First-principles data

Na1 Nb1 Ni1 O4 [P4$_{3}$22]; PBE+U; largest on-site spin moment: 1.820 μB
Ga1 In5 Se6, sheet, under an in-plane biaxial strain of +3%; BLYP; ionization energy: 5.55 eV
Pb3 S8 Si1 [R$\bar{3}$m], -0.8% (0001) biaxial strain; PBEsol; density of states within about 0.4 eV of the Fermi energy: 0.298 states/eV per atom
Ge2 Ni3 Pt1 Si2 [Pm], at a pressure of 3 GPa; PBE; maximum first-shell Pt–neighbour separation r$_{max}$: 2.880 Å; change in cell volume: -1.911 %
K4 O5 Sb2 [Amm2], uniaxial ε_[001] = -3.6%, ε$_{⊥}$ = 0; PBE; σ (uniaxial, tension positive): -1.680 GPa
ordered WS$_{0.75}$Se$_{1.25}$ [P3m1], +2% (0001) biaxial strain; r2SCAN+D3(BJ); unit cell dimension a: 3.313 Å; cell length c: 25.45 Å; ρ$_{calc}$: 8.418 g/cm^3; average nearest-neighbor distance: 2.493 Å; shortest S–neighbor distance in the first coordination shell: 2.431 Å; maximum first-shell S–neighbour separation r$_{max}$: 2.440 Å
C1 N3 Ti4 [Pm$\bar{3}$m]; r2SCAN; density of states within about 0.2 eV of the Fermi energy: 0.368 states/eV per atom
A15 Mo$_{3}$Os, +2.4% (001) biaxial strain; r2SCAN; average volume per atom: 15.8 Å^3/atom; vs measured: unstrained Mo3Os (Pm-3n): volume 15.34 Å³/atom (diffraction)
Al1 Cl3, sheet, under an in-plane biaxial strain of +3%; r2SCAN; ionization energy: 8.44 eV
Hf3 Mo1 S8 [P$\bar{3}$m1]; r2SCAN+rVV10; formation energy from the elements: -1.55 eV atom⁻¹
Ir2Pd [I4/mmm], -4.5% uniaxial strain along [001], other dimensions held; RPBE; density of states within about 0.2 eV of the Fermi energy: 1.184 states/eV per atom
Al1 Ga4 In1 N6 [Cm], +2% uniaxial deformation along [100]; HSE06@PBE; calculated VBM–CBM gap: 2.81 eV
ordered ZnS$_{0.5}$Te$_{0.5}$ [R3m], +0.75% uniaxial deformation along [0001]; r2SCAN (remark: without LO-TO splitting); top zone-centre optical mode: 295 cm^-1
wurtzite CdSe [P6$_{3}$mc]; LDA; elastic stiffness constant C$_{13}$: 42.65 GPa; elastic stiffness constant C$_{33}$: 92.20 GPa; elastic stiffness constant C$_{44}$: 13.84 GPa; polycrystalline Poisson's ratio ν (Hill average): 0.373; aggregate compressional wave velocity V$_{P}$: 3.687 km/s; polycrystalline shear wave velocity: 1.660 km/s; vs measured: C13 39.3 GPa (at room temperature, on a single crystal), C33 84.3 GPa (hexagonal, single crystal, 298 K), C44 13 GPa, Poisson's ratio 0.37, longitudinal speed of sound 3.86 km/s (300 K), transverse speed of sound 1.59 km/s
LiCoSc2 [Fm-3m]; PBEsol (remark: doubtful: differences from other cells or methods may come from unequal k-meshes, smearings or other settings); lowest q = 0 optical phonon frequency ν$_{opt}$ (minus sign if imaginary): 159.5 cm^-1
Mg3 O7 Zn4 [Cm], Cm ordering, 43% unlike pairs; rigid-ion Morse (force field); energy difference ΔE with respect to the Cm arrangement having 48% dissimilar-atom pairs: 0.100 meV atom⁻¹